Simulation summary

2H-stannic sulfide, 2D form, 2L by PBEsol+D3(BJ) → IP 6.65 eV; vs measured: SnS2 (P-3m1): ionisation energy = 6.44 eV (single crystal, 300 K, slight surface contamination, possible band bending, XPS)
rhombohedral lanthanum aluminium oxide [No. 167] by GGA-PBEsol → crystallographic density D_x 6.583 g/cm^3, nearest-neighbor distance averaged over all atoms 2.016 Å, cell length a 5.353 Å, lattice parameter c 13.05 Å, mean nearest-neighbour (NN) distance of lanthanum for a coordination number of 6 2.578 Å; vs measured: density = 6.51 g/cm³ (rhombohedral perovskite), a = 3.792 Å (pseudocubic, 298 K, pseudocubic cell)
hcp palladium(0001) slab [No. 194], 11.4 Å thick film by r²SCAN → electron work function 5.29 eV; vs measured: Pd (Fm-3m): work function = 5 eV (polycrystal, preferred literature value)
β-Si3N4 [P63/m], neutral N interstitial, 28-atom cell by GGA-PBE → total spin moment per cell 1 μ_B, max. atomic spin moment m_s 0.376 μ_B
hexagonal ordered In0.5Ga0.5Se [No. 186], 2D form, 2L by LDA (remark: doubtful) → IP 5.54 eV
Li3Al2GaO6 [C2/m] by GGA-PBE → theoretical bandgap 4.96 eV
monoclinic ordered Sn0.25Ge0.375Si0.375 [No. 6], neutral Sn vacancy (V_Sn) (site 1 of 2), 32-atom supercell, referenced to the pure elements by MACE-MPA-0 (machine-learned potential) → energy of formation 1.44 eV
MgCd, (110) film, about 8 Å thick by GGA-PBEsol → electron work function 3.91 eV
trigonal In4GaAlN6 [No. 156], neutral interstitial Li atom (Li_i), 36-atom supercell by LDA → largest host-atom relaxation distance 0.141 Å
tetragonal chromium orthoniobate [No. 119] by HSE → max. atomic spin moment m_s 2.862 μ_B
monoclinic chromous fluoride(001) slab [No. 14], 7.1 Å thick film by CHGNet 0.3.0 (machine-learned potential) → surface energy γ 0.53 J/m2
monoclinic TaZrTi2Si4 [No. 6] by GGA-PBEsol → density of states N(E) averaged over approximately E_F ± 0.4 eV 0.416 states/eV per atom
hexagonal Sr3GaN3(0001) slab [No. 176], 13.4 Å thick film by GGA-PBE (remark: doubtful: it includes the strain energy of another functional's geometry) → surface energy γ 0.47 J/m2
monoclinic Cu2Ni3Sn2 [No. 12] by GGA-PBE → shortest interatomic distance d_min 2.430 Å
monoclinic zinc metasilicate [No. 12] by LDA → V/N 9.2 Å3/atom; vs measured: ZnSiO3 (C2/c): volume = 11.05 Å³/atom (diffraction)
orthorhombic Rh2Co4Ni(100) slab [No. 44], 5.2 Å thick film by GGA-PBE → net magnetization 1.39 Bohr magnetons per atom
tetragonal Li2Cu2SeTe [No. 99], neutral Te vacancy (V_Te), 24-atom supercell, referenced to the pure elements by r²SCAN → energy of formation 2.29 eV
Ba2SnGe5 [Amm2] by GGA-PBE (remark: doubtful: it includes the strain energy of another functional's geometry) → ΔE_mix vs. P63/mmc BaSn3 and P63/mmc BaGe3 19.84 meV atom⁻¹
monoclinic Ta2WS6 [No. 8] by PBE+D3(BJ) → density of states N(E) averaged over approximately E_F ± 0.2 eV 0.531 states/eV per atom
cuprite (red copper oxide), N incorporated on the O sublattice (N_O), x_N = 25% by PBE+D3(BJ) → theoretical largest spacing between adjacent energy levels near the Fermi level 0.723 eV, theoretical E_gap (HOMO-LUMO) 0.000 eV; vs measured: undoped Cu2O (Pn-3m): band gap = 2.1 eV (298 K)
monoclinic Zn3STe2 [No. 8] by Stillinger-Weber (force field) → Hill-averaged shear modulus G_H 32.09 GPa, Young's modulus E in the Hill approximation 85.52 GPa, Poisson's ratio (Hill) 0.333, longitudinal acoustic velocity (polycrystalline average) 4.934 km s⁻¹, S-wave velocity of the polycrystalline material 2.471 km s⁻¹, Debye characteristic temperature from elastic data 280.5 K
orthorhombic FeSbAs(100) slab [No. 31], 7.6 Å thick film by GGA-PBE (remark: doubtful) → electron work function 4.43 eV
orthorhombic BaSrTiSnO6 [No. 47] by GGA-PBE → Debye characteristic temperature from elastic data 544.3 K
AlB2-type hafnium diboride [No. 191] by GGA-PBE → density of states N(E) averaged over approximately E_F ± 0.4 eV 0.091 states/eV per atom